Computed values

r²SCAN run on cadmium indate (P4_122), non-spin-polarized finished: theoretical direct gap Eg^dir = 0.91 eV
HSE06 run on lithium scandate (I4_1/amd) finished: theoretical direct gap Eg^dir = 5.75 eV
HSE06 run on La2AcAu3Sb4 (I-42d) finished: theoretical direct gap Eg^dir = 0.94 eV
r²SCAN+rVV10 run on Cd2Fe2O5 (Ima2) finished: theoretical direct gap Eg^dir = 1.40 eV
HSEsol run on cesium zirconate (Cmcm) finished: theoretical direct gap Eg^dir = 5.39 eV, density ρ = 5.36 g cm⁻³, ΔE vs. competing phases = -71 meV atom⁻¹ [expt.: density 5.2 g/cm³ (orthorhombic, theoretical (X-ray) density)]
r²SCAN run on CuRhO(AsO4) (C2/c) finished: theoretical direct gap Eg^dir = 0.89 eV
r²SCAN+rVV10 run on InO(OH) (Pmn21) finished: theoretical direct gap Eg^dir = 2.61 eV [expt.: optical gap 3.7 eV (at an unstated temperature, by diffuse reflectance, on a powder)]
HSE06 run on CaPdF4 (I4/mcm) finished: theoretical direct gap Eg^dir = 3.44 eV
r²SCAN+rVV10 run on radium telluride (P6_3/mmc) finished: theoretical direct gap Eg^dir = 2.31 eV
r²SCAN run on Sr2AlNbN4 (P4mm) finished: theoretical direct gap Eg^dir = 0.59 eV
HSE06 run on ordered Ba0.5Sr0.5HfN2 (P4mm) finished: theoretical direct gap Eg^dir = 2.38 eV
HSE06 run on Na2GeB3 (R-3m) finished: theoretical direct gap Eg^dir = 1.93 eV
HSE06 run on strontium lutetium oxide (Fd-3m) finished: theoretical direct gap Eg^dir = 5.16 eV
PBE run on Na2ReO4F (P4222) finished: theoretical direct gap Eg^dir = 4.65 eV
r²SCAN run on CdSbO2F (P2_1/m) finished: theoretical direct gap Eg^dir = 2.60 eV
r²SCAN run on Ba4SnTeS4 (I4/mmm) finished: theoretical direct gap Eg^dir = 0.87 eV
r²SCAN+U+rVV10 run on RuMoBr6 (Pmm2) finished: theoretical direct gap Eg^dir = 0.43 eV
r²SCAN0 run on BeCO3 (P3121) finished: theoretical direct gap Eg^dir = 9.58 eV, density ρ = 2.69 g cm⁻³, ΔE vs. competing phases = 33 meV atom⁻¹
r²SCAN run on Cs2GeF6 (Fm-3m) finished: theoretical direct gap Eg^dir = 7.37 eV
r²SCAN run on Tl2W3Mo3Te6 (P-6) finished: theoretical direct gap Eg^dir = 0.29 eV
r²SCAN+rVV10 run on H2Si2O3 (R-3) finished: theoretical direct gap Eg^dir = 6.96 eV
HSE06 run on Cs2TcBr6 (Fm-3m) finished: theoretical direct gap Eg^dir = 2.73 eV
HSE06 run on LaZn3P3 (P6_3/mmc) finished: theoretical direct gap Eg^dir = 1.77 eV
HSE06 run on LuAlF6 (Imma) finished: theoretical direct gap Eg^dir = 9.66 eV